Calculated properties

| compound | symmetry | system | method | result | measured |
|---|---|---|---|---|---|
| GaAuMg | Pnma | - | DFT (r2SCAN) | net magnetization 0.0 μ_B/atom | - |
| Nb$_{3}$Cl$_{7}$ | Cm | - | r2SCAN+rVV10 | net magnetization 0.0 μ_B/atom | - |
| lithium cobalt oxide | #51 | - | hybrid DFT (HSE06) | calculated energy band gap 2.6 eV | - |
| Fe$_{3}$K$_{8}$S$_{8}$ | C2 | - | DFT (r2SCAN) | volume per atom 28 Å³/atom | - |
| SrNiCo2O6 | P-1 | - | r2SCAN+U | calculated energy band gap 0.7 eV | - |
| elpasolite cesium sodium yttrium chloride | - | - | r2SCAN+rVV10 | enthalpy of formation -2.5 eV atom⁻¹ | formation enthalpy = -2400 kJ/mol (ideal cryolite (elpasolite), cubic, single crystal, 298 K, solution calorimetry with thermochemical cycle) |
| Li5Ca3MnN6 | Pnma | - | DFT (r2SCAN) | net magnetization 0.0 μ_B/atom | - |
| AgCdF5 | C2/c, #15 | - | DFT (r2SCAN) | density 4.87 g/cm³; decomposition energy (negative if stable) 80 meV per atom; cohesion energy 2.87 eV atom⁻¹ | - |
| Ba6Mn2PdTe3O18 | P-3m1 | transition: Néel | r2SCAN+U linear response | mean-field Néel temperature T_N from linear-response theory 207 K; Weiss constant θ from linear-response J$_{ij}$ -206 K; spin-wave bandwidth (linear response) 116 meV; linear-response magnon speed 13.0 km/s | - |
| LiNaGeF$_{6}$ | R3 | - | r2SCANh | calculated smallest direct gap 8.68 eV; density 3.25 g/cm³; decomposition energy (negative if stable) 22 meV per atom | - |
| FeMnCsF$_{6}$ | Imma | - | r2SCAN+U | net magnetization 0.0 μ_B/atom | - |
| RbGeCl$_{3}$ (rubidium germanium chloride) | P2$_{1}$/m | - | hybrid DFT (HSE06) | calculated smallest direct gap 4.63 eV | optical gap = 3.9 eV (powder, UV-visible absorption edge) |
| NiI$_{2}$ (nickel(II) iodide) | Pnma | - | DFT-PBEsol | energy width W of the d bands nearest the Fermi level 1.14 eV; largest transfer integral within the frontier d-band manifold 0.171 eV; dimensionality of the strong-hopping network 2; frontier d-level spread 0.01 eV | - |
| HgAl2Te2Cl4 | P21 | - | hybrid DFT (HSE06) | calculated energy band gap 3.4 eV | - |
| Bi$_{2}$CaS$_{4}$ | R$\bar{3}$m | - | HSE06+D3 | calculated smallest direct gap 1.78 eV; density 5.73 g/cm³; decomposition energy (negative if stable) 51 meV per atom | - |
| Ta2OsIrSi2 | Pmn21 | - | DFT-PBE | density 14.79 g/cm³; decomposition energy (negative if stable) 1 meV per atom; cohesion energy 7.54 eV atom⁻¹; DOS at the Fermi level 0.59 per eV per atom | - |